Computed values

Crystal & Space group & System & Method & Bulk modulus K [GPa] & experiment \\
\hline
Na$_{24}$BeTe$_{7}$F$_{12}$ & Amm2 & - & r²SCAN & 35 & - \\
IrInSn & F$\bar{4}$3m & - & r²SCAN & 127 & - \\
Pb$_{2}$HgO$_{3}$ & C2/c & - & r²SCAN+rVV10 & 30 & - \\
BiTaO$_{4}$ & P$\bar{1}$ & - & r²SCAN & 102 & - \\
delafossite AgLuO2 & R-3m & - & r²SCAN+rVV10 & 127 & - \\
hexagonal La$_{2}$O$_{3}$ & P$\bar{3}$m1 & - & r²SCAN & 122 & bulk modulus 113 GPa (A-type hexagonal) \\
MgRh$_{3}$SiB & P$\bar{6}$2m & - & r²SCAN & 213 & - \\
YCo3B2 & P6/mmm & no spin & r²SCAN & 221 & - \\
CdSn$_{3}$P$_{8}$ & R$\bar{3}$ & - & GGA-PBEsol & 74 & - \\
TlScO2 & P63/mmc & - & r²SCAN & 112 & - \\
GdMnNiB$_{6}$ & Imm2 & - & r²SCAN & 221 & - \\
AgLuS$_{2}$ & R$\bar{3}$m & - & r²SCAN+rVV10 & 78 & - \\
Ba4Ti3GeO12 & R3m & - & r²SCAN & 129 & - \\
LiCuO & I4/mmm & - & r²SCAN & 80 & - \\
Ca$_{3}$PbSn$_{2}$ & Cmcm & - & r²SCAN & 40 & - \\
Li$_{2}$HF & R$\bar{3}$m & - & r²SCAN & 53 & - \\
cubic ThO$_{2}$ & - & - & r²SCAN & 200 & bulk modulus 195.3 GPa \\
LiLuF4 & I4/mcm & - & r²SCAN & 94 & LiLuF4 (tetragonal I4_1/a, I41/a): bulk modulus 85 GPa (Birch-Murnaghan fit to experimental P-V data) \\
FrUTaO$_{6}$ & Pnma & - & r²SCAN & 83 & - \\
LiSnBr$_{3}$ & R3c & - & r²SCAN+rVV10 & 16 & - \\
ZrTiN$_{2}$ & R$\bar{3}$m & - & r²SCAN & 270 & - \\
YPd2Tl & Fm-3m & - & r²SCAN & 109 & - \\
Mg2NCl & I-42d & - & r²SCAN & 63 & - \\
SmVO$_{4}$ & P2$_{1}$/c & - & r²SCAN & 117 & SmVO4 (I41/amd): bulk modulus 129 GPa (powder, high-pressure X-ray diffraction in methanol-ethanol-water) \\
Mg$_{5}$InGa & C2/m & - & r²SCAN & 47 & - \\
ThRu4P12 & Im-3 & - & r²SCAN & 178 & - \\
CoInO3 & R3c & no spin & r²SCAN+U & 196 & - \\
LiAuTe & F$\bar{4}$3m & - & r²SCAN+rVV10 & 62 & - \\
Li$_{2}$CuTaSe$_{4}$ & P$\bar{4}$2m & - & r²SCAN & 15 & - \\
CdUO4 & R-3m & - & r²SCAN & 169 & - \\
perovskite NaSbO3 & Pnma & - & r²SCAN & 150 & - \\
TbK₂RbCl₆ & R3, #146 & - & r²SCAN & 16 & - \\